DFT results

## MoSSe (P$\bar{3}$m1), 2D sheet, 2 layers
rVV10 results
computed energy band gap: 1.18 eV
experiment: MoSSe (P3m1): band gap = 1.96 eV (film, 1 layer, 13 K, scanning tunnelling spectroscopy)

## TaMoSe$_3$Te (P3m1), point defect $\mathrm{I_{Te}}$, 1 in 4
PET-OMat-S (machine-learned potential) results
remark: doubtful: it includes the strain energy of another functional's geometry
substitutional energy: -0.15 eV